DFT results

| Compound | Symmetry | Case | Method | Result | experimental value |
|---|---|---|---|---|---|
| γ-TaNO | - | -1.5% [010] uniaxial strain, lateral dimensions fixed | DFT-PBEsol | mean distance to the nearest neighbour 1.937 Å; shortest distance from Ta to its first shell of neighbours 1.904 Å; longest distance from Ta to its first shell of neighbours 2.306 Å | - |
| Co-Ni-Cu compound CoNi4Cu5 | P-6m2, hexagonal | under biaxial strain of +3% in the (0001) plane, other dimensions fixed | DFT-PBEsol | density of states within about 0.2 eV of the Fermi level 0.971 states/eV per atom; spin polarisation near the Fermi level -26.42 %; largest spin moment on one atom 1.692 μB; energy relative to the unstrained cell 25.91 meV/atom; mean in-plane stress, positive in tension 12.02 GPa | - |
| SnCdO2 (tin cadmium oxide) | Cm, monoclinic | Cm configuration, 33% heteroatomic pairs | DFT (r2SCAN) | computed band gap 0.00 eV | - |
| half-Heusler titanium cobalt antimonide | - | under 2 GPa pressure | r2SCAN+rVV10 | volume 16.4 Å³/atom | - |
| Ag-Cu-Au-Sn compound AgCu2AuSn2 | I4mm, tetragonal | - | DFT-PBEsol | energy of formation -0.06 eV/atom | - |
| PbHgSe2 (lead mercury selenide) | P3m1, trigonal | - | rev-vdW-DF2 | volume 28.8 Å³/atom | - |
| rock-salt HfN | Fm-3m | - | WC | volume 11.5 Å³/atom | volume 11.53 Å³/atom (diffraction) |
| Y-Ru-Bi compound YRuBi | F-43m, cubic | - | SevenNet-0 (machine-learned potential) | energy of formation -0.45 eV/atom | - |
| vanadium aluminium carbide | P63/mmc, hexagonal | cell parameters taken from Ti2AlC | DFT-PBEsol | mean distance to the nearest neighbour 2.273 Å; mean distance from the V site to its 3 nearest neighbours 2.059 Å | - |
| beta-manganese(II) pyrovanadate | C2/m, monoclinic | +2.4% [010] uniaxial strain, lateral dimensions fixed | DFT-PBE | largest spin moment on one atom 4.165 μB; energy relative to the unstrained cell 2.939 meV/atom; uniaxial stress, positive in tension 3.291 GPa | unstrained Mn2V2O7 (alpha, triclinic, P-1): ordered moment 5.19 μB (single crystal, for Mn, 4 K, single-crystal neutron diffraction refinement) |
| Ag-Au-Cu-Sn compound Ag3AuCu2Sn2 | Amm2, orthorhombic | (001) biaxial strain, ε = -2.25% | DFT-PBEsol | volume 16.7 Å³/atom | - |
| Pd2GeSi | Pmn21 | - | DFT-PBEsol | density of states within about 0.2 eV of the Fermi level 0.251 states/eV per atom | - |